DFT results

At the PET-OMat-S (machine-learned potential) level, TiWCu2Rh2 (#44) (remark: without LO-TO splitting) shows a highest Γ-point phonon frequency of 391 cm⁻¹.

At the SevenNet-0 (machine-learned potential) level, Ti4FeNi3 (#123) shows a stiffness matrix element C44 of 31.52 GPa, an isotropic Poisson ratio (VRH) of 0.426, a longitudinal acoustic velocity (polycrystalline average) of 5.794 km s⁻¹, a shear sound speed (polycrystalline) of 2.081 km s⁻¹ and an elastic Debye temperature θD of 296.1 K.

At the r²SCAN level, Zr4TiN5 (R-3m) shows a density of electronic states g(E) within roughly 0.2 eV on either side of the Fermi level of 0.356 states/eV per atom.

At the HSE level, Au7Li (#139) shows a formation enthalpy of -0.17 eV atom⁻¹.

According to r²SCAN, Ru3CoAgAl4 (#42) (under biaxial strain of +3.6% in the (001) plane, other dimensions fixed) (remark: doubtful: the average over energy may be far from the value at the Fermi level itself, and can even change the other way) has a density of electronic states g(E) within roughly 0.2 eV on either side of the Fermi level of 0.389 states/eV per atom.

According to PET-MAD-S 1.6 (machine-learned potential), Pd5PbSb (#123) has a formation enthalpy of -0.38 eV atom⁻¹.

At the r2SCAN+D3(BJ) level, C6H18B3Cl6N3Pb3 (#161) shows a VRH shear modulus G of 6.37 GPa, a VRH Young's modulus of 16.34 GPa, a stiffness matrix element C11 of 27.53 GPa, a stiffness matrix element C12 of 8.12 GPa and a stiffness matrix element C13 of 7.39 GPa.

At the HSE level, MgZn3STe3 (Amm2) (-2% uniaxial strain along [100]) shows a calculated VBM–CBM gap of 1.31 eV.

At the r2SCAN+D3(BJ) level, C24H12Cl4N4O2S8 (#2) (at 2 gigapascals) shows a maximum first-shell O–neighbour separation r_max of 1.254 Å and a volumetric strain of -9.141 %.

At the DFT-LDA level, C10H4N4S4 (#14) (at 4 gigapascals) shows a calculated VBM–CBM gap of 1.49 eV. Experimentally, C10H4N4S4 (P21/c) at ambient pressure has an optical gap of 2.61 eV (powder, diffuse reflectance).

At the MACE-MPA-0 (machine-learned potential) level, Nb4O5 (#87) shows a lowest Γ-point phonon frequency excluding acoustic modes (imaginary reported as negative) of 77.54 cm⁻¹.

At the PET-OMAD-S (machine-learned potential) level, Cs2Sr2PAs (#99) ((001)-plane biaxial strain: -1.5%) shows an atomic volume of 37.9 A^3/atom.

At the BEEF-vdW level, HfMn2Ga5 (#139) (opposite spins on successive (101) layers) shows a density of electronic states g(E) within roughly 0.4 eV on either side of the Fermi level of 0.732 states/eV per atom and a largest atomic spin magnetic moment of 2.924 μB.

According to PBEsol+DMFT, Mn2CrSiS6 (#146) (keeping the Mn2CrGeS6 lattice) has a calculated VBM–CBM gap of 0.00 eV.

At the PET-OMat-S (machine-learned potential) level, Ag2CuIn2 (#12) shows a bulk elastic modulus of 72 GPa.

At the PET-OMat-S (machine-learned potential) level, Fe4Rh (#87) shows an atomic volume of 12.4 A^3/atom.